Simulation summary

[DFT (LDA)] tetragonal NiCoPd2Si4 (P4mm), 1/1 superlattice (remark: doubtful: it includes the strain energy of another functional's geometry): formation energy per atom = -0.52 eV/atom
[PBE+D3(BJ)] tantalum disulfide (TaS2), freestanding sheet, 180°-twisted bilayer with S in the hollow position: density of states within about 0.2 eV of the Fermi energy = 0.738 states/eV per atom, interlayer binding energy of the bilayer = 0.548 J m-2
[vdW-DF] hexagonal molybdenum mononitride (MoN) (P6_3/mmc) (remark: doubtful: it includes the strain energy of another functional's geometry): formation energy per atom = -0.52 eV/atom; vs measured: MoN (phase not stated): formation enthalpy -17 kcal/mol, or -0.369 eV/atom
[PBEsol+D3(BJ)] AsSbSe2Te, freestanding sheet (remark: doubtful): ionization potential (IP) = 5.49 eV
[PET-MAD-S 1.6 (machine-learned potential)] tetragonal Ca2TeSe (P4/nmm), 2/2 superlattice: volume = 29.4 A^3/atom
[MACE-MPA-0 (machine-learned potential)] AlGaB4N6 (Pm), 1 + 1 superlattice: formation energy per atom = -0.80 eV/atom
[AM05] γ-Ni3Mo: density of states within about 0.4 eV of the Fermi energy = 0.792 states/eV per atom
[optB86b-vdW] NbOS, freestanding sheet (remark: doubtful: it includes the strain energy of another functional's geometry): formation energy per atom = -1.73 eV/atom
[DFT (PBE)] trigonal WTaC2 (P3m1): theoretical band gap = 0.00 eV
[DFT (LDA)] cubic BaTiO3 (Pm-3m): volume = 12.4 A^3/atom; vs measured: volume 12.86 Å³/atom (diffraction)
[DFT (PBEsol)] zincblende aluminum arsenide (F-43m): theoretical band gap = 1.34 eV; vs measured: band gap 2.15 eV (zincblende, 300 K, indirect)
[DFT (PBE)] MgCdZn2O4 (P3m1), 1 + 1 superlattice: harmonic mean of the directional hole effective masses = 0.530 m₀
[PET-OMAD-S (machine-learned potential)] hexagonal Ta6BSi2 (P-62m): elastic stiffness c44 = 121.3 GPa, highest Γ-point phonon frequency of the simulation cell = 635.7 1/cm, VRH Poisson's ratio = 0.276, longitudinal sound velocity vl (polycrystalline) = 4.978 km/s, polycrystalline transverse sound velocity = 2.767 km/s, Debye characteristic temperature from elastic data = 370.9 K
[DFT (r2SCAN)] monoclinic Li2Rb2SeS (P2_1/m), 2/2 superlattice: density = 3.273 g cm⁻³, mean distance to the closest neighbouring atom = 2.805 Å, lattice parameter a = 7.401 Å, unit-cell parameter b = 4.503 Å, c-axis length = 9.010 Å, ∠(a, c) of the conventional cell = 90.02 °
[DFT (PBEsol)] FeCoPtNi (Pmmm): density of states within about 0.4 eV of the Fermi energy = 0.839 states/eV per atom, spin polarisation in the vicinity of the Fermi level = -39.81 %, maximum atom-resolved spin moment = 2.848 μ_B
[PBE+D3(BJ)] hexagonal WTaSe2S2 (P-6m2), 2/2 superlattice: density = 8.440 g cm⁻³, mean distance to the closest neighbouring atom = 2.501 Å, lattice parameter a = 3.289 Å, c-axis length = 12.32 Å, mean separation ⟨d⟩ between sulfur and its 3 closest neighbors = 2.465 Å, mean separation ⟨d⟩ between selenium and its 3 closest neighbors = 2.536 Å